formula; space group; system; method; remark; result; observed
GdPt2B; P6222; -; DFT (r2SCAN); -; "density 14.01 g/cm³; energy above competing phases -63 meV/atom; cohesive energy 6.44 eV/atom; states at Fermi level 0.14 per eV per atom"; -
VBr4F; Fmm2; -; r2SCAN+D4; -; volume 32 Å³ per atom; -
Sr2CoO3F; Fmm2; -; r2SCAN+U+rVV10; -; magnetic moment 0.0 μB per atom; -
KYCo2O5; P2/c; -; r2SCAN+U; -; volume 14 Å³ per atom; -
YBC3; Pbam; -; DFT (PBE); -; "density 4.47 g/cm³; energy above competing phases 62 meV/atom; cohesive energy 7.05 eV/atom; states at Fermi level 0.17 per eV per atom"; -
Cs2MoSe4; Pnma; -; r2SCAN+rVV10; -; "energy given off on taking up O2 4.65 eV per molecule; mass that the first step takes up as O2 4.0 %"; -
MgV4O5; R3m; -; r2SCAN+U; -; formation energy -2.3 eV per atom; -
HfV2; P6/mmm; -; DFT (PBE); -; volume 17 Å³ per atom; HfV2 (Fd-3m): volume 16.54 Å³/atom (diffraction)
Ba6Co6O17; Cm; -; r2SCAN+U; -; formation energy -1.9 eV per atom; -
Tl2CuNbS4; Fddd; -; DFT (r2SCAN); -; electronic permittivity by r2SCAN 6.76; -
cubic perovskite rubidium tantalate; -; -; DFT (r2SCAN); -; "density 7.96 g/cm³; energy above competing phases 24 meV/atom; cohesive energy 6.25 eV/atom"; -
gallium (Ga); Cmcm; -; DFT (r2SCAN); -; volume 18 Å³ per atom; volume 18.68 Å³/atom (257 K, diffraction)
L10 FeNi; P4/mmm; double counting: fixed, kelvin: 1200; PBEsol+DMFT at 1200 K with a fixed double counting, paramagnetic; -; "paramagnet's gap by DMFT 0.0 eV; paramagnet's largest lasting local moment along one axis by DMFT 2.1 μB; largest instantaneous local moment along one axis by DMFT 2.50 μB"; -
Mg2MnWO6; R3; -; hybrid DFT (HSE06); -; "calculated least direct gap 3.43 eV; density 5.86 g/cm³"; -
AgInTe2; Pna21; -; r2SCAN+rVV10; -; formation energy -0.3 eV per atom; AgInTe2 (I-42d): formation enthalpy -123 kJ/mol
bismuth ferrite (BiFeO3); P213; -; PBE+U; -; density 7.61 g/cm³; BiFeO3 (R3c): density 8.31 g/cm³ (polycrystal, pycnometer)
Rb3NaMo2O8; P-3m1; -; DFT (r2SCAN); -; magnetic moment 0.0 μB per atom; -
Ni9Bi; P-3; -; DFT (r2SCAN); the magnetic order is undecided; "largest atomic moment 0.82 μB; magnetisation 0.55 T; size of the spin polarisation at Fermi level 67 %; lead of parallel spins over the best other order 2 meV per magnetic atom"; -
La2ZrSeS4; Pbam; -; r2SCAN+rVV10; -; "density 5.12 g/cm³; energy above competing phases 64 meV/atom; cohesive energy 5.90 eV/atom"; -
NpRh2Al2; I4/mmm; -; DFT (PBE); -; "density 9.09 g/cm³; cohesive energy 5.22 eV/atom; states at Fermi level 0.85 per eV per atom"; -
yttrium(III) telluride (Y2Te3); P-3m1; -; hybrid DFT (HSE06); -; calculated band gap 1.5 eV; -
chalcopyrite zinc silicon arsenide; I-42d; -; DFT (PBEsol); -; volume 21 Å³ per atom; -
potassium hexafluorophosphate (KPF6); Cmc21; -; DFT (r2SCAN); -; formation energy -3.0 eV per atom; KPF6 (phase not stated): formation enthalpy -2350.6 kJ/mol
FeRuO3F2; P-1; double counting: following, kelvin: 600; PBEsol+DMFT at 600 K; -; magnetic ions' share of the states at the poorer edge of that gap 49 %; -